DFT results

crystal & symmetry & system & method & remark & result & experiment \\
\hline
HgZn2Se2Te & P3m1 & - & PBEsol & - & theoretical energy gap between occupied and unoccupied states 0.000 eV & - \\
chalcopyrite AgAlSe2 & I-42d & Zr substituting for Ag, 1 in 10 & B1WC & doubtful: the moment doesn't fit the electron count, so bands are partly filled on this k-mesh & theoretical widest band gap in the vicinity of the Fermi level 1.718 eV; theoretical energy gap between occupied and unoccupied states 0.000 eV; total spin magnetic moment of the cell 2.75 Bohr magnetons; largest on-site spin moment 1.292 Bohr magnetons & undoped AgAlSe2 (chalcopyrite, I-42d): band gap = 2.55 eV \\
Ca2FeO3Br & P4/nmm & - & BEEF-vdW & not the ground state & magnetization M 0.62 μB/atom & - \\
intermetallic Sr2Ga3(1 0 0) slab & Fdd2, orthorhombic & 13.0 Å film & PBEsol & - & density of electronic states g(E) within roughly 0.2 eV on either side of the Fermi level 0.678 states/eV per atom & - \\
ZrGa2-type TiAl2 & - & point defect Pb_{Al} (site 3 of 3), 1 in 24 & v2-sregTM & - & density of electronic states g(E) within roughly 0.4 eV on either side of the Fermi level 0.468 states/eV per atom & - \\
Mg3V2O8 & R-3m & H substituting for O (3-fold site), 1 in 32 & r²SCAN & - & substitution energy 4.52 eV & - \\
SrTiO3 (strontium titanium oxide) & R-3, rhombohedral & (11-20) surface plane, 8.0 Å film & HSE06 & - & E_vac − E_VBM 6.74 eV & SrTiO3 (cubic perovskite, Pm-3m): ionisation energy = 7.5 eV ((001) face, photoelectron spectroscopy) \\
CsNa5Bi2 & P3m1 & - & PBEsol & - & minimum optical phonon frequency ω_min at the Γ point (imaginary modes negative) 25.24 cm-1 & - \\
GaPbIO6(11-20) slab & P312, trigonal & 5.2 Å film & HSEsol & - & theoretical electronic band gap 3.84 eV & - \\
Co(0001) slab & P6/mmm, hexagonal & 10.4 Å film & HSE06 & doubtful: the cells may be in different spin or electronic states, so their differences needn't come from the stated change & WF 4.19 eV & Co (hcp, P63/mmc): work function = 5.1 eV ((0001) face, 300 K, photoemission) \\
SbSeCl & P63mc, hexagonal & atomically thin sheet, 2 layers & r²SCAN+D3(BJ) & doubtful & CBM depth below vacuum 5.99 eV & - \\
W3Si4 (tungsten silicide) & I4/mmm, tetragonal & - & PBEsol & - & formation energy per atom -0.39 eV per atom & - \\
intermetallic Ru3Ir2Co & P-3m1, trigonal & - & LDA & doubtful: it includes the strain energy of another functional's geometry & formation energy per atom 0.08 eV per atom & - \\
Hf6PtSn & Pm-3 & Ir substituting for Pt, 1 in 4 & GAM & - & substitution energy 0.37 eV & - \\
intermetallic CoNi5(0 1 0) slab & Cmmm, orthorhombic & 10.4 Å film & EAM (force field) & - & surface energy per unit area 2.31 J m-2 & - \\
Nb2Zr2B3 (niobium zirconium boride) & C2/m, monoclinic & - & optB86b-vdW & - & theoretical electronic band gap 0.00 eV & - \\